Computed values

## orthorhombic GaAsO4 (gallium arsenate) (Cmmm)
r²SCAN results
electron effective mass: 0.25 m_e

## cubic Sc3MgO (Pm-3m), under +1.5% shear between [110] and [001]
PBEsol results
remark: without LO-TO splitting
highest zone-center phonon: 421 cm-1

## monoclinic IrNb (P2/m)
PBEsol results
lowest optical phonon at the zone centre (negative if imaginary): 86.74 cm⁻¹

## monoclinic Zn3MgSe3Te (Cm)
HSE06 results
volume: 25 Å³/atom

## LaCN2Br (P21/m)
PBEsol results
formation energy: -1.2 eV/atom

## LaCu (P63/mmc)
HSE06 results
volume: 26 Å³/atom

## orthorhombic Rb2P5N (Fmmm)
r2SCAN+D3(BJ) results
hole mass (harmonic mean over directions): 0.444 m_e
highest zone-centre vibration of the computed cell: 1307 cm⁻¹

## monoclinic In2AlMgSr2 (Cm), +1.5% strain applied along the [010] axis
r²SCAN results
volume: 29 Å³/atom

## monoclinic SnZnCu2S2TeSe (Cm)
r²SCAN results
density: 5.327 g/cm³
mean distance to the nearest neighbour: 2.384 Å
lattice constant a: 8.055 Å
lattice constant b: 7.921 Å
lattice constant c: 6.959 Å
β of the conventional cell: 125.2 °

## monoclinic VAlGaInAs4 (Pm), +1.6% strain applied along the [100] axis
r²SCAN results
largest spin moment on one atom: 1.929 μB
energy relative to the unstrained cell: 1.650 meV/atom
uniaxial stress, positive in tension: 1.362 GPa

## fergusonite lanthanum niobate (C2/c), -1.6% strain applied along the [001] axis
PBEsol results
volume: 13 Å³/atom
measured: unstrained LaNbO4 (C2/c): volume = 13.95 Å³/atom (diffraction)

## trigonal Pt3HfS8 (P-3m1)
HSE06+D3(BJ) results
calculated smallest direct gap: 1.585 eV
hole mass (harmonic mean over directions): 0.844 m_e

## cubic GaIrRuHf (F-43m)
LDA results
density of states within about 0.2 eV of the Fermi level: 0.086 states/eV per atom
shear modulus (Hill average): 113.0 GPa
Young's modulus (Hill average): 294.7 GPa
elastic constant C11: 391.8 GPa
elastic constant C12: 181.1 GPa
elastic constant C44: 118.3 GPa

## LiHfRhPb (F-43m)
HSE06 results
remark: doubtful
electron effective mass: 1.86 m_e

## orthorhombic Li2KP (Pmmn)
PBEsol results
electron effective mass: 0.30 m_e

## chalcopyrite copper aluminum ditelluride, +3% biaxial strain parallel to (100)
r2SCAN0 results
calculated band gap: 3.0 eV
measured: unstrained CuAlTe2 (chalcopyrite, I-42d): band gap = 2.06 eV (300 K)

## monoclinic AuAg2Pd6Mg3 (C2/m)
PBEsol results
density of states within about 0.4 eV of the Fermi level: 0.423 states/eV per atom

## monoclinic Ga3AlSc4 (Cm), at 20 GPa
HSE06 results
calculated band gap: 0.0 eV

## rhombohedral GaTi2C (R3m)
PET-MAD-S 1.6 (machine-learned potential) results
volume: 14 Å³/atom

## β-cristobalite-type germanium dioxide (I-42d)
r²SCAN results
highest zone-centre vibration of the computed cell: 930.8 cm⁻¹

## orthorhombic CdSr2O3 (Immm)
r²SCAN results
electron effective mass: 0.34 m_e

## La2GaTe (P4/mmm)
r²SCAN results
formation energy: -1.2 eV/atom

## cubic Ag2LiSi (Fm-3m)
HSE12s+SOC results
calculated band gap: 0.0 eV

## tetragonal NbMoY2Si2 (P-4m2)
r²SCAN results
formation energy: -0.7 eV/atom